Computed values

crystal & symmetry & functional & atomic volume [Å³ per atom] & observed \\
\hline
AuTeI & P21/c & r²SCAN+rVV10 & 33.9 & volume 32.36 Å³/atom (diffraction) \\
TaF3 & P-62m & r²SCAN+rVV10 & 13.8 & - \\
ZnTe & F-43m & HSE06 & 29.1 & volume 28.08 Å³/atom (diffraction) \\
RbFe2Cl6 & Fm-3m & r²SCAN+U+rVV10 & 25.3 & - \\
Li2SrSiS4 & I-42m & r²SCAN+rVV10 & 20.2 & - \\
ScIrGa2 & Cmcm & r2SCAN & 16.7 & - \\
ScCo5 & Cmmm & r2SCAN & 13.0 & - \\
CuAuO2 & C2/m & PBE & 13.9 & - \\
La2MgGe2 & P4/mbm & r2SCAN & 26.1 & - \\
Ba5SnBr6 & C2/m & r²SCAN+rVV10 & 45.4 & - \\
Ba2Be2HfO6 & R-3m & r2SCAN & 13.3 & - \\
LiSi2Sb3 & Imm2 & HSEsol & 27.0 & - \\
Bi2MnGaO6 & C2/c & r²SCAN+U+rVV10 & 12.1 & - \\
manganese(III) fluoride (MnF3) & C2/m & HSE06 & 13.9 & MnF3 (C2/c): volume 12.55 Å³/atom (diffraction) \\
BaCoN & Cmcm & r2SCAN & 21.5 & - \\
Ag2BaSiSe4 & I222 & HSE06 & 26.5 & - \\
ScCo3 & Pm-3m & r2SCAN & 12.8 & - \\
Fe2Ga2GeN5 & C2 & r2SCAN & 11.4 & - \\
LiCu2O2 & Cmmm & r2SCAN & 9.7 & - \\
NaSm(CO3)2 & Pmc2_1 & PBE0 & 11.3 & - \\
Zr6MoSb2 & P-62m & r2SCAN & 22.0 & - \\
Ta2VCAs & Cmcm & r2SCAN & 13.8 & - \\
barium iodide (BaI2) & Fm-3m & PBE & 48.4 & BaI2 (Pnma): volume 42.18 Å³/atom (diffraction) \\
(H3O)I·H2O & P1 & optB86b-vdW & 14.4 & - \\
BaP2N4 & Imm2 & PBE & 13.5 & - \\
NaLi3(SO4)2 & P2 & HSE06 & 12.0 & - \\
Mg2AlCSb & P4/mmm & r2SCAN & 16.5 & - \\
SrCaMnSb2 & Cc & r2SCAN & 30.7 & - \\
KAuSe & Cmcm & PBE & 32.5 & volume 29.27 Å³/atom (diffraction) \\
CsTmZnTe3 & Cmcm & r²SCAN+rVV10 & 34.9 & volume 34.86 Å³/atom (153 K, diffraction) \\
Li7Mn5As6 & C222 & PBE & 17.6 & - \\
Ca2LaCu & Pnma & PBE & 32.2 & - \\